First-principles data

## Cs2TaBr6 (space group Fm-3m, no. 225)
WC results
volume: 33 Å³ per atom

## Ca2PbCl6 (space group P-31m), -0.75% biaxial strain in the (0001) plane
rev-vdW-DF2 results
volume: 29 Å³ per atom

## Li3SbO4 (space group I4/mmm, no. 139)
mBEEF results
volume: 9 Å³ per atom
lab value: Li3SbO4 (P2/c): volume 9.49 Å³/atom (293 K, diffraction)

## LaCN2Cl (space group P21/m, no. 11)
MACE-MPA-0 (machine-learned potential) results
volume: 16 Å³ per atom
lab value: volume 15.92 Å³/atom (diffraction)

## Ca2Co3Ag (space group R-3m, no. 166)
LDA results
volume: 15 Å³ per atom

## VMo4Sn (space group Cmmm), at 1.5 GPa
PBEsol results
volume: 16 Å³ per atom

## MgCd6Te7 (space group R3m, no. 160)
PET-MAD-S 1.6+D3(BJ) (machine-learned potential) results
volume: 34 Å³ per atom

## Cs2NaFeBr6 (space group Fm-3m, no. 225)
M06-SX results
remark: not the ground state
volume: 33 Å³ per atom

## Bi2O3 (space group P-421c), -0.5% biaxial strain in the (001) plane
PBEsol results
volume: 17 Å³ per atom
lab value: unstrained Bi2O3 (P-421c): volume 16.91 Å³/atom (diffraction)

## Al2NP (space group R3m, no. 160), -0.8% biaxial strain in the (10-10) plane
r²SCAN+D3(BJ) results
volume: 15 Å³ per atom

## Ruddlesden-Popper Ba2SnO4 (space group I4/mmm)
PET-OMAD-S (machine-learned potential) results
volume: 16 Å³ per atom
lab value: volume 16.17 Å³/atom (diffraction)

## C3H20N4O10 (space group Fmm2, no. 42), at 3 GPa
rVV10 results
volume: 7 Å³ per atom
lab value: C3H20N4O10 (Fmm2) at ambient pressure: volume 8.10 Å³/atom (diffraction)

## Ru5CoAl4 (space group P4/mmm)
r2SCAN results
remark: doubtful
volume: 13 Å³ per atom

## TaCrIr6 (space group P4/mmm, no. 123)
PBEsol results
volume: 14 Å³ per atom

## NaCu2VS4 (space group P-42m), +2.4% uniaxial strain along [110]
r2SCAN results
volume: 25 Å³ per atom

## Li5Ir6Al (space group Immm, no. 71)
r2SCAN results
volume: 12 Å³ per atom

## CdHg2ZnS4 (space group P1)
HSE06 results
volume: 24 Å³ per atom

## Zr5Ru4In (space group P4/mmm, no. 123), +1.2% uniaxial strain along [100]
r2SCAN results
volume: 18 Å³ per atom

## LaMnTiGe2 (space group I-4m2, no. 119)
r2SCAN results
remark: doubtful
volume: 20 Å³ per atom

## Ni7GeAs2 (space group I4/mmm, no. 139)
SCAN results
volume: 12 Å³ per atom

## WPt2Ni2 (space group C2/m, no. 12)
PBEsol results
volume: 13 Å³ per atom

## Lu2IrCrO8 (space group Cmmm, no. 65)
PBEsol results
volume: 12 Å³ per atom

## Bi5SiS5 (space group C2/m, no. 12)
r2SCAN results
volume: 27 Å³ per atom

## Ir2CoPdSi2 (space group P3m1)
HSE06 results
remark: doubtful
volume: 13 Å³ per atom